{"formula": "BeCaH4O4", "sg": "Cc", "xc": "r²SCAN+rVV10", "magnetic moment per atom [μB/atom]": 0.0}
{"formula": "P2Se3", "sg": "C2", "xc": "optB86b-vdW", "ρ [g/cm³]": 3.97, "E_hull (compound itself excluded from the hull) [meV per atom]": 13}
{"formula": "F2FeO3Ru", "sg": "P-1", "case": "double counting: following, kelvin: 600", "xc": "PBEsol+DMFT at 600 K, paramagnetic", "Eg (DMFT, paramagnetic) [eV]": 0.8, "max. long-lived local moment mz (DMFT, PM phase) [Bohr magnetons]": 4.6, "largest unscreened (instantaneous) local moment along one axis within DMFT [Bohr magnetons]": 4.68}
{"formula": "CsF6K2Y", "sg": "F-43m", "xc": "DFT-r2SCAN", "formation energy from the elements [eV per atom]": -3.5}
{"formula": "FLuO2Pb", "sg": "P21/c", "xc": "r²SCAN+rVV10", "formation energy from the elements [eV per atom]": -3.0}
{"formula": "Ca4NaSb3", "sg": "I4/mcm", "xc": "DFT-PBE", "average volume per atom [A^3/atom]": 31}
{"formula": "Ti3V2B4C3", "sg": "P-3m1", "xc": "DFT-PBE", "average volume per atom [A^3/atom]": 9}
{"formula": "NbTe4Tl3", "sg": "I-42m", "xc": "r²SCAN+rVV10", "magnetic moment per atom [μB/atom]": 0.0}
{"formula": "Lu2Te3", "sg": "R-3m", "xc": "HSE06+D3", "calculated min. direct gap [eV]": 2.18, "ρ [g/cm³]": 7.86, "E_hull (compound itself excluded from the hull) [meV per atom]": 63, "expt.": "Lu2Te3 (Fddd): density 7.8 g/cm³"}
{"formula": "As2NiRbTa", "sg": "I-4m2", "xc": "DFT-HSE06", "calculated bandgap [eV]": 0.3}
{"formula": "LuMn2Te5", "sg": "P4/nmm", "xc": "DFT-r2SCAN", "magnetic moment per atom [μB/atom]": 0.0}
{"formula": "ClLi7N2", "sg": "R-3m", "xc": "r²SCANh", "calculated bandgap [eV]": 2.5}
{"formula": "Cu3LiS4Ti", "sg": "P-43m", "xc": "DFT-r2SCAN", "calculated bandgap [eV]": 1.7, "expt.": "band gap 2.23 eV (powder, diffuse reflectance)"}
{"formula": "LaPbPd", "sg": "P-62m", "xc": "DFT-r2SCAN", "formation energy from the elements [eV per atom]": -0.9}
{"formula": "MoO4Zn", "sg": "F-43m", "xc": "DFT-r2SCAN", "formation energy from the elements [eV per atom]": -1.9, "expt.": "MoO4Zn (P-1): formation enthalpy -1139.7 kJ/mol, or -1.9687 eV/atom"}
{"formula": "AlCaCuP2", "sg": "P3m1", "xc": "DFT-HSE06", "calculated min. direct gap [eV]": 1.19}